Ba₂Si in Pnma, no. 62 by DFT-PBEsol (remark: without LO-TO splitting) -> top zone-centre optical mode 216 cm^-1
L12 Ni₃Si, -2.4% axial strain in the [110] direction by DFT-r2SCAN -> volume 10 Å^3/atom
TaHfC in R3m, no. 160 by DFT-PBEsol -> volume 15 Å^3/atom
ordered Al₀.₇₅In₀.₂₅P in P-43m, no. 215 by DFT-PBE -> heat of formation -0.5 eV atom⁻¹
AgCuPt₂ in P4/mmm, no. 123 by MACE-MPA-0 (machine-learned potential) -> c44 64.09 GPa, isotropic Poisson ratio (VRH) 0.354, longitudinal wave velocity of the polycrystalline aggregate 3.801 km s⁻¹, transverse acoustic velocity vT in polycrystalline form 1.807 km s⁻¹, Debye temperature from elastic wave velocities 244.0 K
Al₃AsSb₂ in P3m1, no. 156 by DFT-PBEsol -> heat of formation -0.2 eV atom⁻¹
MoK₂O₄ in Fd-3m, no. 227 by HSE06@PBE -> theoretical band-gap energy 6.4 eV
zinc-blende ZnO by B3LYP -> theoretical band-gap energy 2.4 eV; vs lab value: band gap = 3.27 eV (zinc blende)
Li₂NaSb in Fm-3m, no. 225, under an applied pressure of 5 GPa by GW (G₀W₀@PBE) -> theoretical band-gap energy 1.6 eV
CaCl₂ in Fm-3m, no. 225 by revPBE+D3 -> isotropic Poisson ratio (VRH) 0.349, longitudinal wave velocity of the polycrystalline aggregate 4.984 km s⁻¹, transverse acoustic velocity vT in polycrystalline form 2.401 km s⁻¹, Debye temperature from elastic wave velocities 272.4 K
ordered Sn₀.₅Ge₀.₂₅Si₀.₂₅ in P-4m2, no. 115 by GFN1-xTB (tight binding) -> compression modulus 66 GPa
cubic BN by DFT-PBEsol -> theoretical minimum vertical band gap 8.858 eV; vs lab value: BN (hexagonal (h-BN), P63/mmc): smallest direct gap = 6.45 eV (film, doped, 300 K, photocurrent excitation spectroscopy)
zinc-blende AlAs in F-43m, +2% biaxial strain in the (111) plane by MS2 -> volume 24 Å^3/atom; vs lab value: unstrained AlAs (F-43m): volume = 22.67 Å³/atom (diffraction)
ordered Ta₀.₅Nb₀.₅N in P-6m2, no. 187 by vdW-DF-C09 -> density of states N(E) averaged over approximately EF ± 0.2 eV 0.076 states/eV per atom
MgO in Fm-3m by DFT-PBEsol -> unit-cell edge length a 4.211 Å, crystal density 3.585 g/cm³, mean nearest-neighbour distance 2.105 Å, shortest Mg nearest-neighbour distance 2.105 Å, maximum distance from Mg to its first-shell neighbors 2.105 Å; vs lab value: a = 4.212 Å (rocksalt, quoted experiment), density = 3.58 g/cm³ (magnesia)
ordered AlAs₀.₅Sb₀.₅ in P-4m2, no. 115, -1% (001) biaxial strain by HSE03 -> theoretical band-gap energy 1.2 eV
CaSiO₃ in R-3c, no. 167 by DFT-PBEsol -> volume 14 Å^3/atom; vs lab value: CaSiO3 (P-1): volume = 12.18 Å³/atom (diffraction)
KMgAs in P4/nmm by DFT (LDA) -> average electron effective mass 0.14 m_0
rock-salt CsF in Fm-3m by PET-OMAD-S (machine-learned potential) -> isotropic Poisson ratio (VRH) 0.313, longitudinal wave velocity of the polycrystalline aggregate 2.909 km s⁻¹, transverse acoustic velocity vT in polycrystalline form 1.519 km s⁻¹, Debye temperature from elastic wave velocities 170.2 K; vs lab value: Poisson's ratio = 0.318 (Voigt-Reuss-Hill average of Haussühl's measured elastic constants), Debye temperature = 245 K (from measurements near half the Debye temperature)
AlBPSb in P3m1, at 9 GPa by DFT-r2SCAN (remark: doubtful) -> average electron effective mass 0.35 m_0
rock-salt NaCl, -0.75% (001) biaxial strain by DFT-r2SCAN -> volume 22 Å^3/atom; vs lab value: unstrained NaCl (Fm-3m): volume = 22.42 Å³/atom (295 K, diffraction)
YScN₂ in P4/nmm, no. 129 by DFT-PBEsol -> heat of formation -1.9 eV atom⁻¹
ordered Si₀.₅Ge₀.₂₅Sn₀.₂₅ in P-4m2, no. 115, (001) plane strained biaxially by -1.5%, remaining dimensions unchanged by B3PW91 -> theoretical minimum vertical band gap 1.437 eV
ordered ZnS₀.₅Se₀.₅ in P3m1, no. 156 by DFT-PBEsol -> unit-cell edge length a 3.875 Å, c-axis lattice parameter 6.371 Å, crystal density 4.847 g/cm³, mean nearest-neighbour distance 2.348 Å, shortest Se nearest-neighbour distance 2.409 Å, maximum distance from Se to its first-shell neighbors 2.443 Å